Computed values

r2SCAN+D3(BJ)-ATM gives Mg2ScWS5O in P1 an enthalpy of formation of -1.55 eV atom⁻¹. PET-MAD-S 1.6 (machine-learned potential) predicts that tetragonal Mg₂HfZrPt₄ in P4/mmm, No. 123 has a lowest zone-centre optic mode frequency (negative when imaginary) of -27.70 1/cm. DFT-PBEsol gives tetragonal Ta₂HfC₂Si in I4mm, No. 107 an elastic constant C33 of 270.6 GPa, an elastic constant C44 of 64.65 GPa, a Poisson's ratio from the Hill-averaged bulk and shear moduli of 0.290, a polycrystalline longitudinal elastic wave velocity v_l of 5.282 km/s, a polycrystalline transverse sound velocity of 2.875 km/s and a Debye temperature Θ_D from the average sound velocity of 394.2 K. DFT-HSE06 predicts that perovskite KZnF₃ in Pm3̄m, No. 221 (at a pressure of 15 GPa) has a unit cell dimension a of 3.893 angstrom, a crystal density of 4.544 g/cm3, an average nearest-neighbor distance ⟨d_NN⟩ of 2.108 angstrom, a shortest K nearest-neighbour distance of 2.753 angstrom, a longest K–neighbour distance in the first coordination sphere of 2.753 angstrom and a dilatation ΔV/V of -13.07 %. Experimentally, KZnF3 (Pm-3m) at ambient pressure has a = 4.055 Å. Experimentally, KZnF3 (perovskite, Pm-3m) at ambient pressure has a density of 4.02 g/cm³. TM gives TiNb2N in P4/nmm an enthalpy of formation of -0.82 eV atom⁻¹. PET-OMAD-S (machine-learned potential) predicts that rhombohedral Cd₃Hg₂Se₂Te₃ in R3m, No. 160 has a lowest zone-centre optic mode frequency (negative when imaginary) of 16.29 1/cm. DFT-PBEsol gives GeTl2Se2O8 in R-3m (remark: without LO-TO splitting) a highest optical phonon frequency at Γ of 886 1/cm. DFT-PBEsol gives hexagonal Au₃Cu₂In in P6̄m2, No. 187 (with the lattice vectors of Au₃Ag₂In) a lowest zone-centre optic mode frequency (negative when imaginary) of 17.02 1/cm.